Computed values

Cs2W3O9(TeO3) (space group P63)
functional: revPBE+D3
shear modulus of a randomly oriented polycrystal: 28.0 GPa
E (polycrystalline average): 70.5 GPa
orientation-averaged Poisson's ratio: 0.261
elastic constant C11: 139 GPa
elastic constant C12: 54.9 GPa
elastic constant C13: 25.4 GPa

ZnSc2S4 thiospinel
functional: vdW-DF2
E_form: -1.77 eV atom⁻¹

Gd211 (BaGd2CuO5) (space group Pnma)
functional: GGA-PBE
calculated energy gap: 0.78 eV

β-lead(IV) oxide (space group P42/mnm)
functional: optB88-vdW
E_form: -0.97 eV atom⁻¹
measured: formation enthalpy = -277 kJ/mol, or -0.957 eV/atom (rutile, 298 K)

Ca4LaO(BO3)3 (space group Cm)
functional: HSE06+D3
shear modulus of a randomly oriented polycrystal: 42.5 GPa
E (polycrystalline average): 113 GPa
orientation-averaged Poisson's ratio: 0.324
elastic constant C11: 166 GPa
elastic constant C12: 71.2 GPa
elastic constant C13: 88.3 GPa

zinc-blende gallium(III) phosphide (space group F-43m)
functional: PBE+D3
atomic volume: 20.2 Å³ per atom
measured: volume = 20.24 Å³/atom (diffraction)

full-Heusler Ni2HfSn
functional: BEEF-vdW
v_L: 4.43 km/s
transverse sound velocity: 2.11 km/s
Debye temperature θ_D: 278 K
measured: Debye temperature = 280 K (Heusler)

thallium lead iodide (TlPbI3) (space group Cmcm)
functional: HSE06, corrected for spin-orbit coupling
E_form: -0.65 eV atom⁻¹

gamma-cuprous bromide (space group F-43m)
functional: PBE0
cell length a: 5.726 Å
measured: a = 5.69 Å (γ, 298 K)

BaLa2ZnO5 (space group I4/mcm)
functional: r2SCANh
calculated energy gap: 4.45 eV
measured: optical gap = 4.7 eV (roughly, from a Tauc plot for an indirect gap, at an unstated temperature, by diffuse reflectance, on a powder)

tetragonal CsO2 (space group I4/mmm)
functional: vdW-DF2
calculated energy gap: 0.18 eV

sodium sulphate-V
functional: HSEsol
low-frequency dielectric constant: 5.6
measured: static permittivity = 7.9 (298 K)

calcium magnesium silicide (CaMgSi) (space group Pnma)
functional: optB88-vdW
cell length a: 7.434 Å
b lattice parameter: 4.410 Å
c-axis length: 8.271 Å
measured: a = 7.475, b = 4.427, c = 8.315 Å (296 K, diffraction, on the paper's own axes)

spinel tin(IV) nitride
functional: r2SCAN0
calculated energy gap: 2.89 eV
measured: band gap = 1.55 eV (γ, spinel)

spinel zinc cobaltite
functional: r2SCAN+U
remark: the highest of several
longitudinal-optical (LO) phonon frequency at the Brillouin zone center: 736 cm-1

monoclinic TaNi3
functional: r2SCAN+D3
E_form: -0.35 eV atom⁻¹

LiCa3OsO6 (space group R-3c)
functional: r²SCAN
atomic volume: 12.1 Å³ per atom
measured: volume = 12.17 Å³/atom (290 K, diffraction)

antifluorite disodium oxide
functional: optB88-vdW
E_form: -1.43 eV atom⁻¹
measured: formation enthalpy = -418 kJ/mol (C1 (antifluorite), 298 K)

tetragonal WSi2 (space group I4/mmm)
functional: HSEsol
elastic constant C33: 618 GPa
elastic constant C44: 236 GPa
elastic constant C66: 231 GPa
measured: C33 = 552.3 GPa, C44 = 211.6 GPa, C66 = 217.5 GPa

Ba5Nb4O15 (space group P-3m1)
functional: r²SCAN
E_form: -3.19 eV atom⁻¹

Heusler Ru2HfSn (space group Fm-3m)
functional: BEEF-vdW
cell length a: 6.459 Å

Li2SO4·H2O (space group P21)
functional: HSE06+D3
cell length a: 5.394 Å
b lattice parameter: 4.768 Å
c-axis length: 8.059 Å
unit cell parameter beta: 107.27 deg
measured: a = 5.448, b = 4.834, c = 8.141 Å (single crystal, 90 K, single-crystal X-ray diffraction, on the paper's own axes)

α-ZrSi (space group Pnma)
functional: HSEsol
cell length a: 6.931 Å
b lattice parameter: 3.769 Å
c-axis length: 5.263 Å
measured: a = 6.968, b = 3.778, c = 5.291 Å (diffraction, on the paper's own axes)

rock-salt SrTe (space group Fm-3m)
functional: AM05
elastic constant C33: 79.7 GPa
elastic constant C44: 14.9 GPa
elastic constant C66: 14.9 GPa

A15 V3Ir (space group Pm-3n)
functional: SCAN
atomic volume: 13.3 Å³ per atom
measured: volume = 13.70 Å³/atom (diffraction)

aluminium chloride (AlCl3) (space group C2/m)
functional: vdW-DF3-opt2
E_form: -1.75 eV atom⁻¹
measured: formation enthalpy = -1.828 eV/atom (298 K, Kubaschewski thermochemical tables)

CsCuZrS3 (space group Cmcm)
functional: PBE0
E_form: -1.46 eV atom⁻¹

Ag (space group Fm-3m)
functional: revPBE
compression modulus: 79 GPa
measured: bulk modulus = 100.7 GPa (fcc)

RbY(TeO3)2 (space group Pnma)
functional: HSE06, corrected for spin-orbit coupling
calculated minimum direct band gap: 4.47 eV

LiMgVO4 (space group Cmcm)
functional: PBE+U
calculated energy gap: 3.48 eV
measured: band gap = 3.43 eV (powder, UV-Vis diffuse reflectance)

A15 trimolybdenum silicide
functional: vdW-DF3-opt2
E_form: -0.31 eV atom⁻¹
measured: formation enthalpy = -0.293 eV/atom

HoRh (space group Pm-3m)
functional: vdW-DF-cx
cell length a: 3.361 Å
measured: a = 3.388 Å (diffraction)